DFT results

Task: estimate the GGA-PBEsol result for tetragonal Ni6CoTi in P4/mmm.
Answer: DOS within ~0.4 eV of EF 1.122 states/eV per atom, spin polarisation near the Fermi level -56.31 % and largest local spin magnetic moment μ_spin 1.892 Bohr magnetons

Task: estimate the HSE03 result for tetragonal AgRuY2C in P4/mmm.
Answer: DOS within ~0.4 eV of EF 0.396 states/eV per atom

Q: What does HISS give for the As_Al defect in cubic Al3Fe2Si in Fd-3m (substitution level 1/12)?
A: The DOS within ~0.4 eV of EF is 0.198 states/eV per atom.

Q: What does GGA-PBEsol give for a neutral La-on-Ir antisite (site 3 of 3) in La2TiIr4P3 in P-4m2 (30-atom cell)?
A: The DOS within ~0.4 eV of EF is 0.625 states/eV per atom.

Q: What does r²SCAN give for the Vac_Y^× defect in tetragonal Pt2RhY in P4/mmm (32-atom simulation cell)?
A: The DOS within ~0.4 eV of EF is 0.880 states/eV per atom.

Q: What does r²SCAN+SOC give for a neutral H interstitial in TaAu4 in C2/m (30-atom cell)?
A: The DOS within ~0.4 eV of EF is 0.545 states/eV per atom.

Task: estimate the rVV10 result for monoclinic V2ZrHf2Se10 in C2/m.
Answer: DOS within ~0.4 eV of EF 0.503 states/eV per atom, spin polarisation near the Fermi level 67.45 %, G_VRH 20.65 GPa, Hill-averaged Young's modulus 52.35 GPa, largest local spin magnetic moment μ_spin 1.267 Bohr magnetons and Poisson's ratio from the Hill-averaged bulk and shear moduli 0.267

Q: What does MVS give for the Na_Ti defect in cubic TiC (substitution level 1/16)?
A: The DOS within ~0.4 eV of EF is 0.240 states/eV per atom.

Q: What does r²SCAN+rVV10 give for the Mg_Ti defect in monoclinic ordered Zr0.5Ti0.5Se2 in P2/m (substitution level 1/4)?
A: The DOS within ~0.4 eV of EF is 0.312 states/eV per atom.

Task: estimate the MS-B86bl result for a neutral Mo vacancy (next to 10 Mo and 4 Ta) in TaMo2 in P4/mmm (24-atom cell).
Answer: DOS within ~0.4 eV of EF 0.677 states/eV per atom

Q: What does r²SCAN give for the P_Se defect in cubic Np3Se4 in I-43d (12.5% P doping)?
A: The DOS within ~0.4 eV of EF is 0.465 states/eV per atom, the spin polarisation near the Fermi level is 70.29 %, the total spin moment ms of the cell is 24.96 Bohr magnetons and the largest local spin magnetic moment μ_spin is 4.007 Bohr magnetons.

Q: What does GGA-PBEsol give for the Vac_Ge^× defect in Co2CrGe Heusler alloy (32-atom simulation cell)?
A: The DOS within ~0.4 eV of EF is 0.865 states/eV per atom, the spin polarisation near the Fermi level is 79.80 %, the total spin moment ms of the cell is 28 Bohr magnetons and the largest local spin magnetic moment μ_spin is 2.045 Bohr magnetons.

Q: What does HSE give for orthorhombic AlPd4La in Cmmm?
A: The DOS within ~0.4 eV of EF is 0.280 states/eV per atom.

Q: What does r²SCAN give for the Vac_Sn^× defect in orthorhombic Sn2MnSbO8 in Cmmm (24-atom simulation cell)?
A: The DOS within ~0.4 eV of EF is 0.275 states/eV per atom, the spin polarisation near the Fermi level is 64.91 %, the total spin moment ms of the cell is 4.002 Bohr magnetons and the largest local spin magnetic moment μ_spin is 2.566 Bohr magnetons.

Task: estimate the DFT-LDA result for the Vac_Ti^× defect (site 6 of 7) in monoclinic MoTi7CN3 in Cm (36-atom simulation cell).
Answer: DOS within ~0.4 eV of EF 0.619 states/eV per atom

Q: What does HSE give for the Vac_Ti^× defect in rhombohedral Ti2NbHf2C5 in R-3m (40-atom simulation cell)?
A: The DOS within ~0.4 eV of EF is 0.181 states/eV per atom.

Q: What does rMS-RPBEl give for the Al_Ga^× defect in tetragonal Al6Ga2Sr in P4/mmm (36-atom simulation cell)?
A: The DOS within ~0.4 eV of EF is 0.411 states/eV per atom.

Task: estimate the DFT-LDA result for tetragonal Ni2VSi3 in P-4m2.
Answer: DOS within ~0.4 eV of EF 0.659 states/eV per atom

In the lab, Co2B (I4/mcm) shows an ordered moment of 0.76 μB (tetragonal I4/mcm, for Co, magnetization).
Task: estimate the GGA-PBEsol result for tetragonal Co2B in I4/mcm.
Answer: DOS within ~0.4 eV of EF 1.071 states/eV per atom, spin polarisation near the Fermi level -47.67 % and largest local spin magnetic moment μ_spin 0.921 Bohr magnetons

Q: What does GGA-PBEsol give for tetragonal PbAu2Yb2 in P4/mbm (remark: doubtful: the average over energy may be far from the value at the Fermi level itself, and can even change the other way)?
A: The DOS within ~0.4 eV of EF is 4.693 states/eV per atom.

Task: estimate the GGA-PBEsol result for cubic ZnRhFeTa in F-43m.
Answer: DOS within ~0.4 eV of EF 0.318 states/eV per atom

Q: What does r²SCAN give for the Vac_Cr^× defect (site 2 of 3) in trigonal Ti2NbCr3N6 in P3m1 (48-atom simulation cell)?
A: The DOS within ~0.4 eV of EF is 0.267 states/eV per atom, the spin polarisation near the Fermi level is -11.17 %, the total spin moment ms of the cell is 29.46 Bohr magnetons and the largest local spin magnetic moment μ_spin is 2.550 Bohr magnetons.

Task: estimate the r²SCAN result for the Sn_Ga defect in tetragonal GaAu3Mg4 in P4/mmm (substitution level 1/4) (remark: doubtful).
Answer: DOS within ~0.4 eV of EF 0.264 states/eV per atom

Q: What does GGA-PBEsol give for monoclinic Pt2Nb3Ti2Ta in C2?
A: The DOS within ~0.4 eV of EF is 0.770 states/eV per atom and the energy of mixing ΔE_mix (reference states: Ta3Nb3Pt2 and Ti3Nb3Pt2, both in space group R32) is -10.11 meV atom⁻¹.

Q: What does LAK give for rhombohedral CuCo3YMg in R3m?
A: The DOS within ~0.4 eV of EF is 0.572 states/eV per atom, the spin polarisation near the Fermi level is -30.03 % and the largest local spin magnetic moment μ_spin is 1.643 Bohr magnetons.

Q: What does GGA-PBEsol give for SnPt11Al4 in P4/mmm (middle pair)?
A: The DOS within ~0.4 eV of EF is 0.244 states/eV per atom and the energy of the pair relative to the two isolated defects is 0.598 eV.

Task: estimate the r²SCAN result for tetragonal RhMnBaP2 in I-4m2.
Answer: DOS within ~0.4 eV of EF 0.538 states/eV per atom

Q: What does r²SCAN give for orthorhombic In5Hf3 in Cmmm?
A: The DOS within ~0.4 eV of EF is 0.480 states/eV per atom.

Task: estimate the optB86b-vdW result for the Mg_Zn^× defect in orthorhombic ZnLaMg4 in Pmma (24-atom simulation cell).
Answer: DOS within ~0.4 eV of EF 0.581 states/eV per atom

Q: What does GGA-PBEsol give for the In_Pd defect (site 1 of 3) in trigonal Ni3Pd3Co4 in P3m1 (8.33% In doping)?
A: The DOS within ~0.4 eV of EF is 1.123 states/eV per atom, the spin polarisation near the Fermi level is -63.27 %, the total spin moment ms of the cell is 38.96 Bohr magnetons and the largest local spin magnetic moment μ_spin is 1.904 Bohr magnetons.

Task: estimate the r²SCAN result for the Fe_Pt defect in tetragonal Al3CuNi3Pt in P4mm (substitution level 1/4).
Answer: DOS within ~0.4 eV of EF 0.453 states/eV per atom, spin polarisation near the Fermi level -9.92 %, total spin moment ms of the cell 2.585 Bohr magnetons and largest local spin magnetic moment μ_spin 2.845 Bohr magnetons

Q: What does r²SCAN give for the Rh_Ta^× defect in tetragonal GaRh2Ta in P4/mmm (32-atom simulation cell)?
A: The DOS within ~0.4 eV of EF is 0.463 states/eV per atom.